{"formula": "TeMoO6", "sg": "Pmm2", "xc": "PBE", "remark": "doubtful", "DOS near E_F (about ±0.2 eV) [states/eV per atom]": 0.117}
{"formula": "W2TeO9", "sg": "Cmmm", "xc": "PBE", "remark": "doubtful", "CBM effective mass [m_e]": 0.26}
{"formula": "Ga2AlN3", "sg": "P3m1", "case": "+2.4% uniaxial strain along [0001]", "xc": "LDA", "total energy per atom referenced to zero strain [meV atom⁻¹]": 7.531, "axial stress under uniaxial loading (tensile positive) [GPa]": 9.207}
{"formula": "TaNbB2", "sg": "R-3m", "xc": "PBE", "ρ [g/cm³]": 10.05, "mean NN distance [Å]": 2.302, "unit cell dimension a [Å]": 3.256, "lattice parameter c [Å]": 15.94, "average distance from the Nb site to its 6 nearest neighbors [Å]": 2.302}
{"formula": "Al3Ta3N8", "sg": "P-6", "xc": "PBE", "volume per atom [Å³/atom]": 14.2}
{"formula": "CrTi3MoN5", "sg": "I4mm", "xc": "PET-OMat-S (machine-learned potential)", "remark": "not the ground state", "polycrystalline shear modulus in the Voigt-Reuss-Hill approximation [GPa]": 105.2, "Young's modulus E in the Hill approximation [GPa]": 278.8, "elastic stiffness coefficient c11 [GPa]": 439.3, "elastic stiffness coefficient c12 [GPa]": 209.9, "elastic stiffness coefficient c13 [GPa]": 150.3, "elastic stiffness coefficient c33 [GPa]": 500.6}
{"formula": "PtGeSeTe", "sg": "P4/mmm", "xc": "PET-OMat-S (machine-learned potential)", "min. optical phonon freq. at Γ (imag. as negative) [cm⁻¹]": -85.80}
{"formula": "NbAs (niobium arsenide)", "sg": "I4_1md", "case": "(110) biaxial strain, ε = +2%", "xc": "PBEsol", "out-of-plane strain normal to (110) [%]": -0.789}
{"formula": "CdI2-type tin(IV) selenide", "case": "(0001) biaxial strain, ε = -1%", "xc": "PBE+D3(BJ)", "unit cell dimension a [Å]": 3.803, "lattice parameter c [Å]": 6.074, "ρ [g/cm³]": 6.038, "mean NN distance [Å]": 2.721, "distance from tin to the closest atom in its first coordination shell [Å]": 2.721, "largest Sn–ligand distance in the first coordination shell [Å]": 2.721, "expt.": "unstrained SnSe2 (CdI2 type (C6), P-3m1): a = 3.811 Å; unstrained SnSe2 (trigonal, P-3m1): density = 6.01 g/cm³"}
{"formula": "ZnSiN2 (zinc silicon nitride)", "sg": "P3m1", "xc": "GW (G0W0 from PBE)", "calculated direct band gap [eV]": 1.785}
{"formula": "SnCdO2", "sg": "P2_1/m", "xc": "PBEsol+D3(BJ)", "calculated energy band gap [eV]": 0.36}
{"formula": "TaNbSe5", "sg": "Cm", "xc": "HSE06@PBE", "calculated direct band gap [eV]": 1.321}
{"formula": "Hf2ZrMoN4", "sg": "P4mm", "xc": "PBE", "volume per atom [Å³/atom]": 11.5}
{"formula": "Na2NiTiO4", "sg": "P2/m", "case": "+1.5% biaxial strain in the (100) plane, other dimensions held", "xc": "RPBE+U", "largest single-site spin moment (m_max) [Bohr magnetons]": 1.798}
{"formula": "CsCu2Br3", "sg": "Cmcm", "xc": "r2SCAN", "orientationally averaged effective hole mass (harmonic average) [m_e]": 2.057}
{"formula": "Al3As2Sb", "sg": "I-4m2", "case": "+2% (001) biaxial strain, out-of-plane dimension fixed", "xc": "PBE", "min. optical phonon freq. at Γ (imag. as negative) [cm⁻¹]": 74.66}
{"formula": "LaAgOS (lanthanum silver oxysulfide)", "sg": "P3m1", "case": "uniaxial strain ε = +1.2% along [1-100]", "xc": "PET-OMAD-S (machine-learned potential)", "volume per atom [Å³/atom]": 21.4, "expt.": "unstrained LaAgOS (P4/nmm): volume = 18.53 Å³/atom (diffraction)"}
{"formula": "CdHgZn2S4", "sg": "P1", "case": "58% unlike-species pairs, P1 ordering", "xc": "PBE", "remark": "doubtful: it includes the strain energy of another functional's geometry", "E_form [eV per atom]": -0.57}
{"formula": "WC-type niobium mononitride", "case": "at 8 GPa", "xc": "PBEsol", "remark": "without LO-TO splitting", "top zone-centre optical mode [cm⁻¹]": 576}
{"formula": "WMo3N4", "sg": "C2/m", "case": "+4.5% shear strain between [100] and [010]", "xc": "PBE", "DOS near E_F (about ±0.2 eV) [states/eV per atom]": 0.464, "total energy per atom referenced to zero strain [meV atom⁻¹]": 16.44, "shear stress [GPa]": 11.47}
{"formula": "TiPtSi", "sg": "Pnma", "case": "(100) biaxial strain, ε = +1.2%", "xc": "r2SCAN", "volume per atom [Å³/atom]": 15.0}
{"formula": "Pt2CoIrSi8", "sg": "R3m", "xc": "PW91", "DOS near E_F (about ±0.4 eV) [states/eV per atom]": 0.217}
{"formula": "TaNb2C3", "sg": "C2/c", "xc": "PW91", "remark": "doubtful: it includes the strain energy of another functional's geometry", "energy relative to the ordered Immm structure [meV atom⁻¹]": 0.588}
{"formula": "cubic perovskite PZO", "xc": "WC", "calculated direct band gap [eV]": 2.342}